According to r2SCAN+U+rVV10, orthorhombic KNbVF6 (Pmmm) has a volume per atom of 16 Å³ per atom.

At the r²SCAN level, hexagonal YAu2 (P6/mmm) shows a bulk modulus of 100 GPa.

According to PBE, Pu5Ru3 (I4/mcm) has a ρ_calc of 14.75 g/cm^3, a signed distance to the hull of all other phases (positive above) of 26 meV/atom, a cohesion energy of 4.73 eV atom⁻¹ and a density of states at the Fermi energy of 3.20 per eV per atom. In experiments on Pu5Ru3 (I4/mcm), the density is 14.8 g/cm³ (W5Si3 type).

At the r2SCAN+U level, rhombohedral iron(III) fluoride (FeF3) (R-3) shows a ρ_calc of 3.33 g/cm^3. As measured, FeF3 (R-3c) has a density of 3.5 g/cm³.

At the HSE06 under pressure (with r2SCAN's cells and pressures) level, orthorhombic Rb2SrS2 (Ibam) shows a HSE06 minimum direct gap deformation potential dE_g^dir/d ln V of -3.15 eV.

According to r2SCAN+U+rVV10, monoclinic LiGe2VO6 (C2/c) has a ρ_calc of 4.68 g/cm^3 and a signed distance to the hull of all other phases (positive above) of 11 meV/atom.

At the HSE06 level, orthorhombic LiAuSe (Cmme) shows a computed direct band gap of 2.65 eV.

According to PBE, orthorhombic lead(II) fluoride (PbF2) (Fddd) has a ρ_calc of 8.19 g/cm^3, a signed distance to the hull of all other phases (positive above) of 210 meV/atom and a cohesion energy of 3.91 eV atom⁻¹. In experiments on PbF2 (phase not stated), the density is 8.24 g/cm³ (293 K, one of two values) and the cohesive energy is 3.51 eV per atom (heats of formation).

At the r2SCAN+U level, monoclinic Ag2CuMnO4 (P2/m) shows a magnetization M of 0.2 μB/atom.

According to r²SCAN, rhombohedral Zr13Co8Au6Sn13 (R3) has a volume per atom of 20 Å³ per atom.

At the rev-vdW-DF2 level, K2GeBr6 (P-3m1) shows a ρ_calc of 3.70 g/cm^3.

According to r2SCAN+rVV10, TcCl4 (I4/mmm) has a computed band gap Eg of 0.0 eV.

According to r2SCAN+U, orthorhombic Tl2TaWO6 (Imma) has a formation energy from the elements of -2.2 eV atom⁻¹.

According to r²SCAN, hexagonal Gd2ZnSi3 (P63/mmc) has a formation energy from the elements of -0.7 eV atom⁻¹.

At the r²SCAN level, hexagonal Cs2CaLuI6 (P-6m2) shows a computed direct band gap of 0.91 eV and a computed Eg (with SOC) of 0.56 eV.

According to r²SCAN, tetragonal Gd2Ni (I4/mcm) has a volume per atom of 24 Å³ per atom.

According to r²SCAN, SrMgMn2Ge2 (P4/nmm) has a largest local moment of 3.81 μB, a magnetization of 0.00 T, an abs(P(EF)) of 0.0 % and an energy advantage of parallel spin alignment over the best alternative arrangement of -215 meV per magnetic atom.

According to r2SCANh, trigonal Ca6N3IBr2 (P-3m1) has a computed direct band gap of 3.50 eV, a computed Eg (with SOC) of 3.20 eV, a ρ_calc of 3.73 g/cm^3 and a signed distance to the hull of all other phases (positive above) of 4 meV/atom.

At the r²SCAN level, V3Al (Pm-3m) shows a ρ_calc of 5.41 g/cm^3, a cohesion energy of 4.52 eV atom⁻¹ and a density of states at the Fermi energy of 1.18 per eV per atom.

According to r²SCAN, monoclinic Ba7Ir6O19 (C2/m) has a largest local moment of 0.28 μB, a magnetization of 0.00 T and an energy advantage of parallel spin alignment over the best alternative arrangement of -7 meV per magnetic atom.

At the diffusion Monte Carlo on cohesion (with LDA's fixed nodes, against r2SCAN+rVV10) level, T2-MgAl2C2 (P-3m1) shows a ΔE_coh (DMC − DFT) of -0.21 eV atom⁻¹.

According to r2SCAN+U, γ-manganese dioxide (C2/m) has a largest local moment of 2.60 μB, a magnetization of 0.40 T and an energy advantage of parallel spin alignment over the best alternative arrangement of -26 meV per magnetic atom. Experiment gives MnO2 (rutile, P42/mnm) an ordered moment of 2.34 μB (for Mn, neutron scattering).

At the HSE06 level, PbBiO2Cl (P4/mmm) shows a computed direct band gap of 1.99 eV. Measurements on PbBiO2Cl (alloy, I4/mmm) find a band gap of 2.4 eV (absorption edge in diffuse reflectance at ambient pressure).

At the r2SCAN+rVV10 level, orthorhombic aluminium phosphate (AlPO4) (Cmcm) shows a rigidity modulus of 106 GPa and a Young's modulus of 255 GPa. In experiments on AlPO4 (α-quartz type, P3121), the shear modulus is 33.02 GPa (298 K, Hill average from single-crystal constants, ultrasonic pulse).